Calculated properties

[r2SCAN meta-GGA] trigonal Y5B2 (No. 164): cell volume per atom = 27 A^3/atom
[r2SCAN meta-GGA] orthorhombic Mn2ZnAl3 (No. 51), (013) surface plane: work function = 4.4 eV
[derived from DFT (r²SCAN)] Ba2(VO)3(PF6)F12 (R32), start: r²SCAN: r2SCAN mean-field band gap underlying one-shot GW = 4.08 eV
[r²SCAN+rVV10] YHfSnN3 (P3m1): crystal density = 7.56 g cm⁻³, E_hull (compound itself excluded from the hull) = 116 meV per atom, cohesive energy Ec = 6.15 eV atom⁻¹
[r2SCAN meta-GGA] cubic Ga4As3N (No. 215): net magnetization = 0.0 μB/atom
[r²SCAN+rVV10] monoclinic ScVAsSe2 (No. 12): cell volume per atom = 21 A^3/atom
[r2SCAN meta-GGA] monoclinic Ba2AgAu6 (No. 5): crystal density = 11.76 g cm⁻³, D(EF) = 0.29 per eV per atom
[DFT (PBEsol)] Fe2AlB2 MAB phase (remark: the magnetic order is undecided): maximum atomic magnetic moment μ_max = 1.16 Bohr magnetons, Js = 0.62 T, spin polarization ratio at the Fermi energy (absolute value) = 16 %, E(lowest non-FM order) − E(FM) = 0.0 meV per magnetic atom [measured: ordered moment = 1.4 μB (orthorhombic AlFe2B2 type, for Fe, neutron powder diffraction), net moment = 0.48 μB/atom (at 2 K, by magnetometry, on a single crystal)]
[PBEsol+DMFT at 600 K with a fixed double counting] tetragonal CaMn4C3 (No. 123), double counting: fixed, bands: pbesol, kelvin: 600: magnetic-ion PDOS normalized to the total DOS at the poorer DMFT gap edge (0 when the gap is absent or determined by a wide band) = 0.00 %
[HSE06 hybrid DFT] monoclinic Zn5Al6SiO16 (No. 10): theoretical lowest direct bandgap = 4.99 eV, crystal density = 4.83 g cm⁻³, E_hull (compound itself excluded from the hull) = 35 meV per atom
[r²SCAN+U] CaZn3Fe8O16 (C2), (100) surface: γ_surf = 0.9 J/m2
[r2SCAN meta-GGA] TiMnSi (Pnma): G = 99 GPa, Young's modulus of elasticity = 237 GPa